When Ti3Mo3C4Si2 [P3m1] (+0.8% biaxial strain in the (0001) plane) is calculated with TPSS, the N(E) within ~0.4 eV of E<sub>F</sub> is 0.485 states/eV per atom.
We ran GW (G0W0 from PBE) on ordered Ge<sub>0.5</sub>Si<sub>0.5</sub>O<sub>2</sub> [Cmmm] and found that its theoretical energy band gap is 5.17 eV.
When ordered Sn<sub>0.25</sub>Ge<sub>0.375</sub>Si<sub>0.375</sub> [P3m1] is calculated with LAK, the enthalpy of formation is 0.17 eV per atom.
When C<sub>5</sub>Si<sub>3</sub>Ti<sub>2</sub> [P3m1] (-1% uniaxial strain along [0001]) is calculated with PET-OMat-S (machine-learned potential), the average volume per atom is 11.5 Å³ per atom.
When IrCo2Si6 [Immm] is calculated with PET-OMat-S (machine-learned potential), the Voigt–Reuss–Hill shear modulus is 54.62 GPa, the E<sub>Hill</sub> is 148.7 GPa, the Poisson's ratio (Voigt–Reuss–Hill average) is 0.361, the longitudinal sound velocity v<sub>l</sub> (polycrystalline) is 6.279 km/s, the polycrystalline transverse sound velocity is 2.924 km/s and the elastic-constant Debye temperature T<sub>D</sub> is 408.5 K.
We ran DFT-PBE on CoPdPt [I4mm] and found that its total magnetic moment per atom is 0.88 μB per atom.
When AlGaO<sub>3</sub> [R3] (+2.25% biaxial strain in the (0001) plane) is calculated with DFT-PBE, the energy difference ΔE with respect to the unstrained lattice is 14.00 meV atom⁻¹ and the mean in-plane stress (negative in compression) is 10.15 GPa.
When RuCo [R-3m] is calculated with DFT (LDA) (remark: not the ground state; doubtful), the total magnetic moment per atom is 0.22 μB per atom.
When Ag<sub>2</sub>CoCu [P2/m] (+0.8% biaxial strain in the (010) plane) is calculated with MACE-MPA-0 (machine-learned potential), the average volume per atom is 15.1 Å³ per atom.
When AuVOSe [Pmm2] is calculated with WC, the total magnetic moment per atom is 0.17 μB per atom.
When Sr3Ni2O5 [Immm] is calculated with PET-OMat-S (machine-learned potential), the bulk modulus is 91 GPa.
We ran DFT-PBEsol on CuHf<sub>5</sub>Sn<sub>3</sub> [P6<sub>3</sub>/mcm] and found that its a is 8.477 angstrom, its c-axis lattice parameter is 5.745 angstrom, its volumetric mass density is 12.19 g/cm³, its mean NN distance is 2.783 angstrom, its smallest first-neighbour distance of hafnium is 2.649 angstrom and its maximum first-shell bond length around hafnium is 3.060 angstrom. In the lab, it shows a = 8.51 Å (X-ray powder diffraction).
When umangite (Cu<sub>3</sub>Se<sub>2</sub>) (+1.5% biaxial strain in the (001) plane) is calculated with PET-OMat-S (machine-learned potential), the energy difference ΔE with respect to the unstrained lattice is 2.233 meV atom⁻¹ and the mean in-plane stress (negative in compression) is 1.320 GPa.
We ran DFT-PBEsol on Na<sub>4</sub>O<sub>9</sub>P<sub>2</sub>Ti [Cmme] and found that its average volume per atom is 13.0 Å³ per atom.
We ran DFT-r2SCAN on CaF<sub>6</sub>Sr<sub>2</sub> [Immm] (at 15 GPa) and found that its theoretical energy band gap is 8.54 eV.
When O<sub>3</sub>P<sub>2</sub>Y<sub>4</sub> [P-6m2] is calculated with MACE-MPA-0 (machine-learned potential), the enthalpy of formation is -2.44 eV per atom.
When Ge5Sn3 [P3m1] is calculated with PBE0 (remark: doubtful: the step to a band edge, which was taken from another method's bands, may not hold here), the theoretical energy band gap is 0.34 eV.
We ran DFT (LDA) on WMo3S8 [P-6m2] (+2% biaxial strain in the (0001) plane) and found that its electron effective mass is 0.62 m0.
When Cs<sub>4</sub>S<sub>4</sub>Se [P-43m] (+4.5% biaxial strain in the (111) plane) is calculated with DFT-PBEsol (remark: without LO-TO splitting), the highest phonon wavenumber at q = 0 (without LO–TO splitting) is 275 cm^-1.
When BP [P6<sub>3</sub>/mmc] is calculated with r2SCAN+rVV10, the average volume per atom is 16.1 Å³ per atom. Measurements on BP (F-43m) find a volume of 11.68 Å³/atom (diffraction).
When Co<sub>9</sub>GdSi<sub>4</sub> [I4/mcm] is calculated with PBE+U, the theoretical E<sub>CBM</sub> − E<sub>VBM</sub> over the mesh k-points only (may exceed the true E<sub>g</sub>, taken as 0 if below 0.1 eV) is 0.00 eV.
We ran MS2 on BN<sub>2</sub>Sb [Pmmn] (at 3 GPa) and found that its N(E) within ~0.2 eV of E<sub>F</sub> is 0.248 states/eV per atom.
When Al<sub>2</sub>NbO<sub>6</sub>Sr [R32] is calculated with DFT-PBE, the theoretical energy band gap is 0.00 eV.
We ran DFT-HSE06 on rutile O<sub>2</sub>Ti [P4<sub>2</sub>/mnm] (+1% biaxial strain in the (001) plane, other dimensions held) and found that its theoretical energy band gap is 3.37 eV. Experimentally, unstrained O2Ti (rutile, P42/mnm) has a band gap of 3.0 eV (bulk).